First-principles data

r²SCAN run on HfSnCO (space group R3m) finished: E_f = -1.29 eV atom⁻¹
GGA-PBE run on HfTiBC (space group Pc), m/n superlattice, m = 2, n = 2 (remark: doubtful: it includes the strain energy of another functional's geometry) finished: E_f = -0.56 eV atom⁻¹
WC run on SrCoO2 (space group P4/mmm) (remark: doubtful: it includes the strain energy of another functional's geometry) finished: E_f = -1.87 eV atom⁻¹
PBE+D3 run on InSe, nanosheet (remark: doubtful: it includes the strain energy of another functional's geometry) finished: E_f = -0.47 eV atom⁻¹
MACE-MPA-0+D3(BJ) (machine-learned potential) run on In3GaTe2SeS (space group P3m1), m/n superlattice, m = 2, n = 2 finished: E_f = -0.38 eV atom⁻¹
GGA-PBEsol run on Co2Ni2GeSi3 (space group Pm) finished: E_f = -0.55 eV atom⁻¹
GGA-PBEsol run on WMoCSi (space group P3m1) finished: E_f = -0.11 eV atom⁻¹
r²SCAN run on TiSe2, sheet (remark: doubtful: it includes the strain energy of another functional's geometry) finished: E_f = -1.28 eV atom⁻¹
GGA-PBEsol run on Ti2V2Si3Pd (space group Pmmm) finished: E_f = -0.54 eV atom⁻¹
SevenNet-0 (machine-learned potential) run on TiSeTe, nanosheet (remark: doubtful: it includes the strain energy of another functional's geometry) finished: E_f = -0.96 eV atom⁻¹
GGA-PBE run on Cd4AsPCl2 (space group Pm), 2 + 2 superlattice finished: E_f = -0.42 eV atom⁻¹
r²SCAN run on FeCoPt4Ni2 (space group Pmmm), m/n superlattice, m = 1, n = 1 (remark: doubtful: it includes the strain energy of another functional's geometry) finished: E_f = -0.21 eV atom⁻¹
r²SCAN run on SnGeSeS (space group Cm), 4 + 4 superlattice (remark: doubtful: it includes the strain energy of another functional's geometry) finished: E_f = -0.27 eV atom⁻¹
PBE+D3(BJ) run on Cd4Zn2Se3S3 (space group Pc), m/n superlattice, m = 2, n = 2 (remark: doubtful: it includes the strain energy of another functional's geometry) finished: E_f = -0.63 eV atom⁻¹
PBE+D3(BJ) run on Al2SbAs (space group Pca21), m/n superlattice, m = 2, n = 2 finished: E_f = -0.22 eV atom⁻¹
MS2 run on L10 PtFe finished: E_f = -0.27 eV atom⁻¹; vs observed: formation enthalpy -45.9 kJ/mol (give or take 0.02)
GGA-PBE run on InAl2PAs2 (space group Imm2) finished: E_f = -0.43 eV atom⁻¹
LDA run on Ru4Ir2CoNi (space group Pmmn), m/n superlattice, m = 2, n = 2 (remark: doubtful: it includes the strain energy of another functional's geometry) finished: E_f = 0.12 eV atom⁻¹
GGA-PBEsol run on Mg2SnGeO6 (space group Pm), m/n superlattice, m = 2, n = 2 finished: E_f = -2.03 eV atom⁻¹
PET-OMAD-S (machine-learned potential) run on TaNbW2C2N2 (space group Pm), m/n superlattice, m = 2, n = 2 finished: E_f = -0.75 eV atom⁻¹
GGA-PBE run on YBiO2Cl2 (space group P4mm), m/n superlattice, m = 1, n = 1 (remark: doubtful: it includes the strain energy of another functional's geometry) finished: E_f = -2.13 eV atom⁻¹
r²SCAN run on CoPd2Ni2 (space group R3m) (remark: doubtful: it includes the strain energy of another functional's geometry) finished: E_f = 0.08 eV atom⁻¹
r²SCAN run on Sn4SSe3 (space group Pm) (remark: doubtful: it includes the strain energy of another functional's geometry) finished: E_f = -0.45 eV atom⁻¹
AM05 run on InGaSb2 (space group P3m1), 3 + 3 superlattice (remark: doubtful: it includes the strain energy of another functional's geometry) finished: E_f = -0.10 eV atom⁻¹